Calculations on NaCl-type NaH with HSE06@PBE yield a calculated VBM–CBM gap of 4.9 eV.
With r²SCAN, we obtain for wurtzite MgSe (P63mc) a calculated VBM–CBM gap of 3.4 eV. In experiments on MgSe (zincblende, F-43m), the band gap is 4.0 eV.
Calculations on an ultrathin sheet of GaAlIn2Se4 with HSE yield a calculated VBM–CBM gap of 2.3 eV.
With GGA-PBEsol, we obtain for GeSi3C (Cm) a calculated VBM–CBM gap of 0.0 eV.
Calculations on Au with GGA-PBE yield a calculated VBM–CBM gap of 0.0 eV. Experimentally, it has a band gap of 0 eV (a metal, no gap).
With LDA, we obtain for NiCu (C2/m) a calculated VBM–CBM gap of 0.0 eV.
Calculations on the (100) GaIn2AsSb2 surface (Imm2) (8.9 Å film) with revPBE+D3 yield a calculated VBM–CBM gap of 0.9 eV.
With GGA-PBE, we obtain for the (11-20) ZrSiC2 surface (R3m) (8.3 Å film) a calculated VBM–CBM gap of 0.7 eV.
Calculations on the (11-20) surface of ZrNb3C4 (R-3m) (4.8 Å film) with r²SCAN yield a calculated VBM–CBM gap of 0.0 eV.
With HSE, we obtain for ScThAs2 (P4/mmm) a calculated VBM–CBM gap of 0.0 eV.
Calculations on Al6P3SbAs2 (C2) with PBE0@PBE yield a calculated VBM–CBM gap of 2.3 eV.
With LDA, we obtain for the (11-20) NiCoSi4 surface (R-3m) (7.6 Å film) a calculated VBM–CBM gap of 0.0 eV.
Calculations on an ultrathin sheet of MoWO6 (Amm2) (1 layer) with rev-vdW-DF2 (remark: doubtful: the gap is so narrow that the bands may be crossed or inverted) yield a calculated VBM–CBM gap of 0.0 eV.
Calculations on the (100) Al4GaP5 surface (I-4m2) (7.8 Å film) with HSE yield a calculated VBM–CBM gap of 2.2 eV.
Calculations on the (010) surface of W5Mo (Cmmm) (4.5 Å film) with optB88-vdW yield a calculated VBM–CBM gap of 0.0 eV.
With HSE06@PBE, we obtain for the (11-20) surface of Cs2FI (R-3m) (9.6 Å film) a calculated VBM–CBM gap of 4.3 eV.
With PBE+D3(BJ), we obtain for an ultrathin sheet of NaGeI3 (P21/m) (1 layer) a calculated VBM–CBM gap of 2.8 eV.
Calculations on TiHfSSe3 (C2/m) with LDA yield a calculated VBM–CBM gap of 0.0 eV.
With HSE06@PBE, we obtain for an ultrathin sheet of Ge2SSe (P21/m) (3 layers) a calculated VBM–CBM gap of 1.6 eV. When bulk Ge2SSe (alloy, Pnma) is measured, the band gap is 1.28 eV (optical absorption).
With HSE, we obtain for the (10-10) surface of Li2SnF6 (P-31m) (17.5 Å film) a calculated VBM–CBM gap of 7.8 eV.
Calculations on CoAgO2 (R-3m) with r2SCAN0 yield a calculated VBM–CBM gap of 3.8 eV.
With WC, we obtain for In2MgSb (Cm) a calculated VBM–CBM gap of 0.0 eV.
Calculations on MoSTe (Cm) with HSE06@PBE yield a calculated VBM–CBM gap of 1.1 eV.
With HSE, we obtain for GaInPAs (R3m) a calculated VBM–CBM gap of 0.9 eV.
Calculations on MgHf2O5 (Cmcm) with GGA-PBE yield a calculated VBM–CBM gap of 5.0 eV.
Calculations on a (10-10) film of GaN (about 11 Å thick) with GGA-PBEsol yield a calculated VBM–CBM gap of 1.5 eV.
Calculations on an ultrathin sheet of Pt2SSe3 (Pm) (2 layers) with rev-vdW-DF2 yield a calculated VBM–CBM gap of 0.3 eV.
With GGA-PBE, we obtain for Sc2GaInO6 (Cm) a calculated VBM–CBM gap of 2.8 eV.
Calculations on PdRbCsBr5Cl (Imm2) with LDA yield a calculated VBM–CBM gap of 0.3 eV.
With HSE, we obtain for a sheet of graphite (C) (P63/mmc) (5 layers) a calculated VBM–CBM gap of 0.0 eV. In the lab, C (P63/mmc) shows a band gap of 0.0 eV (film, 1 layer, electrical transport in field-effect transistors).
With PBEsol0, we obtain for ScGe2SbS5 (P3m1) a calculated VBM–CBM gap of 1.6 eV.
Calculations on In6Se3TeS2 (Cm) with PBE+D3 yield a calculated VBM–CBM gap of 0.5 eV.